Calculated properties

According to LAK, the (001) facet of rock-salt LiCl (15.4 Å thick film) (remark: doubtful: it includes the strain energy of another functional's geometry) has a surface energy of 0.22 J/m².

At the PBE+D3(BJ) level, As incorporated on the S sublattice (As(S)) (site 3 of 3) in ordered Hf0.5Zr0.5S1.5Te0.5 (P3m1) (As doping level: 3.7%) shows a lattice constant a of 3.665 Å, a lattice constant c of 11.99 Å, a mean distance from the doped site to its 3 nearest neighbours of 2.638 Å and a change in volume per atom of -0.187 %.

According to DFT (PBE), La incorporated on the Sr sublattice (La(Sr)) in ordered Ba0.25Sr0.75F2 (Pm-3m) (1 in every 6 substituted) (remark: doubtful: the moment doesn't fit the electron count, so bands are partly filled on this k-mesh) has a net spin moment of the cell of 0.854 μB and a largest spin moment on one atom of 0.271 μB.

According to SevenNet-l3i5 (machine-learned potential), the (0001) facet of corundum-type Ga2O3 (11.2 Å thick film) has a surface energy of 0.86 J/m².

According to rSCAN, La incorporated on the Sr sublattice (La(Sr)) in cubic TiSrO3 (1 in every 8 substituted) (remark: doubtful) has a net spin moment of the cell of 0.185 μB and a largest spin moment on one atom of 0.025 μB.

According to PBEsol+D3(BJ), the (001) surface of Mg3Zn2O5 (Immm) (22.5 Å film) has an electron affinity of 2.95 eV.

At the SevenNet-l3i5 (machine-learned potential) level, the (001) facet of Zr2Au (I4/mmm) (22.8 Å thick film) shows a surface energy of 1.67 J/m².

According to DFT (PBEsol), Ga5CoY (P4/mmm) has a density of states within about 0.4 eV of the Fermi level of 0.353 states/eV per atom.

At the vdW-DF-cx level, La incorporated on the Ba sublattice (La(Ba)) in rhombohedral TiBaO3 ((0001)-oriented, in-plane biaxial strain of -1.6%, 1 of 7 sites doped) (remark: doubtful: it includes the strain energy of another functional's geometry) shows a substitution energy of -1.21 eV.

According to DFT (LDA), the (10-11) facet of Pb2Al2La (P-3m1) (7.3 Å thick film) has a surface energy of 0.54 J/m².

At the DFT (PBEsol) level, ordered Hf0.6Zr0.4N (R-3m) shows an energy of formation of -1.91 eV per atom.

According to DFT (LDA), neutral antisite In on the Al sublattice (In(Al)) (site 2 of 2) in ordered In0.5Ga0.5AlO3 (Cm) (calculated in a cell of 30 atoms) has a mean outward shift of the defect site's first shell of neighbours of 0.176 Å and a largest shift of a host atom of 0.317 Å.

At the MACE-MPA-0 (machine-learned potential) level, BeGePAs (R3m) shows an elastic constant C44 of 38.11 GPa, a Poisson's ratio (Hill average) of 0.299, a longitudinal speed of sound in a polycrystal of 5.792 km/s, a transverse speed of sound in a polycrystal of 3.104 km/s and an elastic Debye temperature of 387.4 K.

According to PBEsol+D3, the (11-20) facet of ordered Ga0.5Al0.5Sb (R3m) (11.0 Å thick film) has an ionization potential of 4.59 eV.

At the PBE+D3(BJ) level, a sheet of CuSe (Pmmn) (3 layers) shows a cleavage energy of 0.65 J/m².

At the MACE-MPA-0 (machine-learned potential) level, neutral interstitial Se (Se(i)) in TiSe (Pnma) (32-atom supercell, Ti-rich conditions) shows a defect formation energy of 5.37 eV.

According to DFT (LDA), the (11-20) surface of CrMo3C2N2 (P-3m1) (5.7 Å film) (remark: doubtful) has a calculated band gap of 0.00 eV.

According to rVV10, a neutral Ge vacancy (V(Ge)) (site 2 of 2) in Ge2InSbTe5 (P3m1) (calculated in a cell of 36 atoms) (remark: doubtful: the average over energy may be far from the value at the Fermi level itself, and can even change the other way) has a density of states within about 0.4 eV of the Fermi level of 0.404 states/eV per atom.

According to DFT (r2SCAN), neutral interstitial N (N(i)) in ordered Zr0.25Ti0.75N (Cmmm) (calculated in a cell of 32 atoms) has a density of states within about 0.4 eV of the Fermi level of 0.374 states/eV per atom.

At the DFT (PBE) level, the (110) surface of CuInAl (Fmmm) (6.6 Å film) (remark: doubtful: it includes the strain energy of another functional's geometry) shows a surface energy of 0.87 J/m².

At the DFT (PBEsol) level, Cu incorporated on the Mg sublattice (Cu(Mg)) (8-fold site) in ordered LiMg0.75Cd0.25 (R-3m) (1 in every 12 substituted) (remark: doubtful: it includes the strain energy of another functional's geometry) shows a substitution energy of 0.60 eV.

At the DFT (PBEsol) level, Bi substituting for Ge (site 2 of 3) in GeSi3 (R3) (1 in 6) shows a lattice constant a of 6.778 Å, a mean distance from the doped site to its 4 nearest neighbours of 2.679 Å and a change in volume per atom of 2.707 %.

According to DFT (r2SCAN), rock-salt PbSe has a volume of 29.4 Å³ per atom. Experiment gives it a volume of 28.45 Å³/atom (120 K, diffraction).

According to DFT (r2SCAN), the (010) facet of ordered Zr0.5Ti0.5Si2 (Amm2) (5.4 Å thick film) has a work function of 4.43 eV.